DFT results

Task: estimate the DFT-PBEsol result for Ti4WN5 (Immm).
Answer: cell volume per atom 9.4 Å^3/atom

Q: What does DFT-r2SCAN give for ordered Hf0.5Zr0.5N (P4/mmm)?
A: The cell volume per atom is 11.8 Å^3/atom.

Task: estimate the PET-OMAD-S (machine-learned potential) result for SnTiBa2O6 (P4/mmm) (-3% biaxial strain in the (110) plane).
Answer: cell volume per atom 12.8 Å^3/atom

Q: What does DFT-r2SCAN give for ZnB4Ge (Pmmm)?
A: The cell volume per atom is 9.6 Å^3/atom.

Q: What does DFT-PBE give for Ga2In5P4As3 (R3m)?
A: The cell volume per atom is 26.1 Å^3/atom.

Task: estimate the PW91 result for YGaN2 (R-3m).
Answer: cell volume per atom 12.3 Å^3/atom

Task: estimate the MACE-MPA-0 (machine-learned potential) result for ZrWN2 (P-6) (-0.5% biaxial strain in the (10-10) plane).
Answer: cell volume per atom 11.7 Å^3/atom

In experiments on PdSe2 (Pbca) at ambient pressure, the volume is 21.20 Å³/atom (diffraction).
Q: What does DFT-PBEsol give for pyrite palladium diselenide (at 3 GPa)?
A: The cell volume per atom is 18.9 Å^3/atom.

As measured, W (Im-3m) has a volume of 15.85 Å³/atom (diffraction).
Q: What does EAM (force field) give for W (Im-3m)?
A: The cell volume per atom is 15.5 Å^3/atom.

Task: estimate the MACE-MPA-0 (machine-learned potential) result for ordered Ta0.5Nb0.5Co3 (P4/mmm) (+1% uniaxial strain along [100]).
Answer: cell volume per atom 12.2 Å^3/atom

Task: estimate the Stillinger-Weber (force field) result for ordered CdTe0.75Se0.25 (P-43m) (-3% biaxial strain in the (111) plane).
Answer: cell volume per atom 31.1 Å^3/atom

Task: estimate the PBE+D3(BJ) result for Li2HOCl (Pnma).
Answer: cell volume per atom 14.6 Å^3/atom

Measurements on unstrained Sn2Au (Pbca) find a volume of 23.72 Å³/atom (diffraction).
Task: estimate the PET-MAD-S 1.6 (machine-learned potential) result for epsilon-Sn2Au (+1.5% biaxial strain in the (001) plane).
Answer: cell volume per atom 25.1 Å^3/atom

Q: What does SevenNet-0 (machine-learned potential) give for WCeSr2S6 (P4/mmm)?
A: The cell volume per atom is 25.7 Å^3/atom.

Q: What does PET-OMat-S (machine-learned potential) give for Sn2Pb2Se3S (I4/mmm) (at 1.5 GPa)?
A: The cell volume per atom is 27.4 Å^3/atom.

Q: What does PET-OMat-S (machine-learned potential) give for NiCo2B (Pnma)?
A: The cell volume per atom is 9.4 Å^3/atom.